According to HSE06, AlBiGaSb (space group No. 9) (+4.5% shear strain between [001] and [010]) has a calculated minimum direct energy gap of 0.284 eV. According to TASK, Ga4PAs2Sb (space group I-4) (-2% uniaxial strain along [110]) has a calculated minimum direct energy gap of 1.277 eV. At the DD-r2SCANH level, SrZrF6 (space group Fm-3m) shows a calculated minimum direct energy gap of 13.60 eV. According to r2SCAN0, Ag<sub>2</sub>AsPSr<sub>2</sub> (space group No. 187) (at 2 GPa) has a calculated minimum direct energy gap of 1.705 eV. At the r2SCAN level, CaP<sub>4</sub> (space group No. 14) shows a calculated minimum direct energy gap of 1.178 eV. According to r2SCAN+D3(BJ), MoO<sub>12</sub>Y<sub>6</sub> (space group No. 148) (+3% uniaxial strain along [11-20]) has a calculated minimum direct energy gap of 2.692 eV. At the HSE06 level, Al<sub>2</sub>Mg<sub>3</sub>O<sub>6</sub> (space group No. 160) shows a calculated minimum direct energy gap of 5.470 eV. According to GW (G0W0 from HSE06), Cd2Zn2SSe3 (space group R3m) has a calculated minimum direct energy gap of 1.950 eV. At the HSE06 level, SiO2 (space group Pna21) shows a calculated minimum direct energy gap of 7.515 eV. Measurements on SiO2 (P42/mnm) find an optical gap of 8.75 eV (single crystal, 290 K, optical absorption threshold). According to PBEsol, CuGaSiSe4 (space group I-4) has a calculated minimum direct energy gap of 1.423 eV. At the HSE06 level, Al<sub>2</sub>SSe<sub>2</sub> (space group No. 9) (+1% biaxial strain in the (010) plane) shows a calculated minimum direct energy gap of 3.512 eV. According to revPBE0, CaGeMg (space group No. 62) has a calculated minimum direct energy gap of 1.025 eV. At the SCAN+rVV10 level, CsKLiP (space group No. 160) (remark: doubtful: it relaxed to a cell whose proportions differ from the given one's by over 8%) shows a calculated minimum direct energy gap of 0.312 eV. At the r2SCAN+rVV10 level, H<sub>2</sub>SeSi (space group No. 8) (on the lattice of SiSH2) shows a calculated minimum direct energy gap of 2.534 eV. At the r2SCAN level, NaO<sub>2</sub>Tl (space group No. 160) shows a calculated minimum direct energy gap of 0.974 eV. According to DD-RSH-CAM, BeRbSb (space group No. 187) has a calculated minimum direct energy gap of 1.654 eV. According to PBEsol, MgZnO2 (space group R-3m) (-0.8% uniaxial strain along [0001]) has a calculated minimum direct energy gap of 2.286 eV. When MgZnO2 (alloy, P63mc) is measured, the band gap is 4.5 eV (film). At the HSE06 level, Ga<sub>8</sub>NP<sub>7</sub> (space group No. 115) shows a calculated minimum direct energy gap of 1.437 eV. At the r2SCAN level, Ca<sub>2</sub>O<sub>4</sub>Pt (space group No. 65) shows a calculated minimum direct energy gap of 1.916 eV. According to HSE06, BeHg<sub>3</sub>S<sub>4</sub> (space group No. 215) has a calculated minimum direct energy gap of 1.499 eV. At the DD-PBE0 level, K<sub>2</sub>PtSe<sub>2</sub> (space group No. 71) (+2.25% shear strain between [100] and [010]) shows a calculated minimum direct energy gap of 2.817 eV. According to HSE06, AuCl<sub>7</sub>PbSn (space group No. 1) has a calculated minimum direct energy gap of 2.155 eV. According to LDA, CuKMgS<sub>2</sub> (space group No. 13) (at 4.5 GPa) has a calculated minimum direct energy gap of 2.038 eV. According to TASK, K2NiF4-type Ba<sub>2</sub>O<sub>4</sub>Zr (+4.5% shear strain between [110] and [001]) has a calculated minimum direct energy gap of 4.355 eV.